Calculated properties

NaOsO3 in Pnma by LDA → elastic stiffness coefficient c33 266 GPa, elastic stiffness coefficient c44 65.6 GPa, elastic stiffness coefficient c66 73.8 GPa
PbFeO(BO3) in Pnma by PBE+D3 (remark: D3 may have made this false) → mean atomic volume 12.4 Å³ per atom [lab value: volume 12.39 Å³/atom (293 K, diffraction)]
cubic double perovskite barium zinc tungstate by r2SCAN+D3 → ΔHf -2.75 eV atom⁻¹
AuBe5-type ZrNi5 in F-43m by LDA → μ_spin(Zr) 0.00 μ_B, μ_spin(Ni) 0.00 μ_B
magnesium plumbide in Fm-3m by vdW-DF3-opt2 → a 6.867 Å [lab value: a = 6.82 Å (fluorite type (C1))]
hexagonal rhenium diboride by r2SCAN+rVV10 → elastic stiffness coefficient c33 1088 GPa, elastic stiffness coefficient c44 282 GPa, elastic stiffness coefficient c66 259 GPa [lab value: C33 1023 GPa (hexagonal ReB2 type, 295 K, resonant ultrasound spectroscopy), C44 269 GPa (hexagonal ReB2 type, 295 K, resonant ultrasound spectroscopy), C66 241 GPa (hexagonal ReB2 type, 295 K, resonant ultrasound spectroscopy)]
Dy2O3 in Ia-3 by PBE+D3 (remark: 4f levels left out) → calculated bandgap 3.99 eV [lab value: band gap 5.0 eV]
YAg2 in I4/mmm by optB86b-vdW → mean atomic volume 21.0 Å³ per atom
ammonium dihydrogen arsenate in I-42d by r2SCAN0 → a 7.533 Å, unit-cell parameter c 7.821 Å [lab value: a = 7.699, c = 7.729 Å (tetragonal KDP type, 298 K)]
NaCl-type sodium iodide by vdW-DF2 (remark: without LO-TO splitting) → maximum zone-center phonon frequency (no LO-TO splitting) 104 cm⁻¹ [lab value: NaI (Fm-3m): highest zone-centre phonon 115 cm⁻¹ (film, far-infrared transmission)]
rock-salt CaSe in Fm-3m, on the r2SCAN+rVV10 structure by r2SCAN+rVV10 with independent particles and HSE06's gap → high-frequency relative permittivity 5.00 [lab value: electronic permittivity 5.1 (rock-salt)]
calomel (mercurous chloride) by r2SCAN0 (remark: the highest polar mode's) → zone-center TO phonon frequency 245 cm⁻¹
Cr23C6 in Fm-3m by BLYP → calculated bandgap 0.00 eV [lab value: band gap 0 eV (metallic, no gap)]
AuCu3-type YPt3 by PBE → ΔHf -0.99 eV atom⁻¹ [lab value: formation enthalpy -347.6 kJ/mol (direct synthesis calorimetry)]
rutile manganese(II) fluoride in P4_2/mnm by HSE06+D3 (remark: D3 may have made this false; the highest polar mode's) → zone-center TO phonon frequency 366 cm⁻¹
B20 iron germanide by rVV10 → a 4.698 Å [lab value: a = 4.7 Å (cubic B20)]